{"formula": "monoclinic C28H16S2", "sg": "P21/c, no. 14", "xc": "HSE06+D3(BJ)", "min. optical phonon freq. at Γ (imag. as negative) [cm-1]": 11.36}
{"formula": "Al5As3Se3", "sg": "Pmm2", "case": "at 1.5 GPa", "xc": "r2SCAN", "theoretical band gap [eV]": 1.6}
{"formula": "monoclinic Cs2Sn2O5", "sg": "C2/m, no. 12", "xc": "PBEsol", "formation energy [eV/atom]": -1.6}
{"formula": "hexagonal Ta2VFe3", "sg": "P63/mmc, no. 194", "xc": "MACE-MPA-0 (machine-learned potential)", "remark": "without LO-TO splitting", "ω_max(Γ) [cm-1]": 279}
{"formula": "orthorhombic ZrSc2Pt3Cd3", "sg": "Amm2, no. 38", "xc": "r2SCAN", "density ρ [g/cm^3]": 10.59, "average nearest-neighbour interatomic distance [Å]": 2.781, "unit-cell parameter a [Å]": 3.535, "unit-cell parameter b [Å]": 12.98, "lattice parameter c [Å]": 7.543, "mean distance between the cadmium site and the 4 closest atoms [Å]": 2.735}
{"formula": "orthorhombic Ga3AlP3As", "sg": "Pmm2, no. 25", "xc": "LDA", "theoretical band gap [eV]": 1.3}
{"formula": "Mg2BeS2Te", "sg": "Cmc21", "xc": "PET-OMat-S (machine-learned potential)", "min. optical phonon freq. at Γ (imag. as negative) [cm-1]": 74.01}
{"formula": "MnCo3", "sg": "P63/mmc", "case": "+2% biaxial strain in the (0001) plane", "observed": "unstrained Co0.75Mn0.25 (alloy, Fm-3m): saturation moment per atom 0.5 μB (magnetisation)", "xc": "PBEsol", "magnetic moment per atom [μB per atom]": 0.5}
{"formula": "tetragonal Ag8Sn", "sg": "I4/mmm, no. 139", "xc": "r2SCAN+SOC", "theoretical band gap [eV]": 0.0}
{"formula": "Zr2VNiGe2", "sg": "P-4m2", "xc": "PBEsol", "average DOS within approximately ±0.2 eV of the Fermi level [states/eV per atom]": 0.833, "spin polarization near E_F [%]": 10.86, "largest atomic spin magnetic moment [Bohr magnetons]": 0.619, "magnetocrystalline anisotropy energy E_MCA (positive favors an easy axis) [meV per atom]": -0.001, "magnetocrystalline anisotropy energy density (positive for an easy axis) [MJ/m³]": -0.013, "m_L (most magnetic element) [Bohr magnetons]": -0.011}
{"formula": "CaRhF6", "sg": "R-3m", "xc": "PBEsol", "V/N [Å³/atom]": 12}
{"formula": "hexagonal AuCuFe2O4", "sg": "P-6m2, no. 187", "case": "+2.4% biaxial strain in the (0001) plane", "xc": "r2SCAN", "magnetic moment per atom [μB per atom]": 1.2}
{"formula": "Mg4Hg2STe5", "sg": "P3m1", "case": "at 2 GPa", "xc": "PBEsol", "average DOS within approximately ±0.4 eV of the Fermi level [states/eV per atom]": 0.297}
{"formula": "Al4InGaP4As2", "sg": "Cm", "xc": "PBEsol", "electron effective mass [m₀]": 0.33}
{"formula": "tetragonal Sc4ZrCd5", "sg": "P4/mmm, no. 123", "xc": "HSE06", "formation energy [eV/atom]": -0.3}
{"formula": "HfSnS2Se2", "sg": "P2/m", "xc": "r2SCAN+rVV10", "average DOS within approximately ±0.2 eV of the Fermi level [states/eV per atom]": 0.096}
{"formula": "rhombohedral Cd7ZnSeTe7", "sg": "R3m, no. 160", "case": "-2% biaxial strain in the (0001) plane", "xc": "PBEsol", "ΔE vs. the undeformed cell [meV per atom]": 6.423, "mean biaxial stress (tension positive) [GPa]": -1.555}
{"formula": "rhombohedral InGaMgSe4", "sg": "R3m, no. 160", "xc": "HSE06", "theoretical minimum vertical band gap [eV]": 0.491, "directional harmonic mean hole mass ⟨1/m_h*⟩⁻¹ [m₀]": 0.473}
{"formula": "RaMn2Bi2", "sg": "I4/mmm", "xc": "PBEsol", "remark": "not the ground state; doubtful", "magnetocrystalline anisotropy energy E_MCA (positive favors an easy axis) [meV per atom]": 1.312, "magnetocrystalline anisotropy energy density (positive for an easy axis) [MJ/m³]": 7.380}
{"formula": "YAuOS", "sg": "Cmme", "case": "+1% biaxial strain in the (001) plane", "xc": "HSE06", "remark": "doubtful", "directional harmonic mean hole mass ⟨1/m_h*⟩⁻¹ [m₀]": 0.370}
{"formula": "monoclinic CdAl2O4", "sg": "P21/m, no. 11", "xc": "PBEsol", "V/N [Å³/atom]": 10}
{"formula": "rhombohedral YNiAl4Ge2", "sg": "R-3m, no. 166", "xc": "r2SCAN+rVV10", "V/N [Å³/atom]": 18}
{"formula": "9R-ZnS", "observed": "ZnS (F-43m): transverse speed of sound 2.776 km/s (295 K, Voigt-Reuss-Hill average of measured elastic constants); ZnS (sphalerite, F-43m): Poisson's ratio 0.29 (CVD material), longitudinal speed of sound 5.38 km/s (isotropic polycrystal average); ZnS (zincblende, F-43m): Debye temperature 315 K", "xc": "PET-OMat-S (machine-learned potential)", "elastic modulus C44 [GPa]": 30.65, "ν (Hill average)": 0.290, "longitudinal sound velocity v_l (polycrystalline) [km s⁻¹]": 5.442, "isotropic aggregate V_S [km s⁻¹]": 2.957, "elastic Debye temperature θ_D [K]": 360.5}
{"formula": "triclinic Na8Mo2N4SO3", "sg": "P1, no. 1", "case": "at 5 GPa", "xc": "HSE06", "theoretical band gap [eV]": 3.6}